Calculated properties

Compound	Symmetry	Case	Functional	Remark	Result	experimental value
Cu4Sn2Ti3	No. 189	-	DFT (PBEsol)	doubtful	phonon contribution to the basal-plane electrical resistivity at room temperature 265.5 μΩ cm; 300 K lattice-scattering resistivity along c 90.77 μΩ cm; electron-phonon coupling constant λ 0.398; mean free path le of conduction electrons at room temperature 2.100 nm	-
CdSnS2	P4/mmm	-	vdW-DF-cx	-	average volume per atom 21.8 A^3/atom	-
CsRb3Br3I	Amm2	-	HSE06 hybrid DFT	-	calculated bandgap energy 4.92 eV	-
AuInSn	No. 129	-	vdW-DF-C09	-	D(E) averaged from about 0.2 eV below to about 0.2 eV above EF 0.381 states/eV per atom	-
CuAu-ordered Ga0.5Al0.5As	-	pressurized to 8 GPa	HSE06 hybrid DFT	-	calculated Eg^dir 2.038 eV	-
ClIO2Tl2	No. 25	+3.6% biaxial strain in (001), no Poisson relaxation	HSE06+D3(BJ)	-	calculated Eg^dir 0.850 eV; strain energy 23.47 meV atom⁻¹; direction-averaged in-plane stress σip (positive for tension) 4.544 GPa	-
spinel ZnGa2O4	Fd-3m	-	HSE06 hybrid DFT	-	calculated bandgap energy 4.41 eV	-
Al4AsN3	No. 25	in the unit cell of Ga4N3As	HSE06 hybrid DFT	-	D(E) averaged from about 0.2 eV below to about 0.2 eV above EF 0.075 states/eV per atom	-
CoFeGaV	No. 216	+1.6% biaxial strain in (001), no Poisson relaxation	DFT (PBEsol)	-	lowest zone-center optical phonon frequency (negative if imaginary) 190.7 cm-1	-
Cu2NaPSe4	No. 121	-	r2SCAN+D3(BJ)	-	calculated bandgap energy 1.24 eV	-
Ag3NaSe4Zr	No. 215	-	MS1	-	calculated bandgap energy 1.45 eV	-
Sc2InAlN4	Cmmm	-	M06	-	calculated bandgap energy 2.80 eV	-
O6RuSr2Ti	No. 225	-	TM	-	net spin moment 0.20 Bohr magnetons per atom	-
ordered GeTe1.75Se0.25	No. 156	-	DFT-LDA	-	average volume per atom 25.9 A^3/atom	-
Föppl-structure lithium peroxide	-	under uniaxial strain of -1.5% in the [11-20] direction	PET-OMAD-S+D3(BJ) (machine-learned potential)	-	average volume per atom 7.6 A^3/atom	unstrained LiO (P63/mmc): volume 8.47 Å³/atom (diffraction)
Mo3NbW2	No. 38	-	HSE06 hybrid DFT	-	D(E) averaged from about 0.2 eV below to about 0.2 eV above EF 0.380 states/eV per atom	-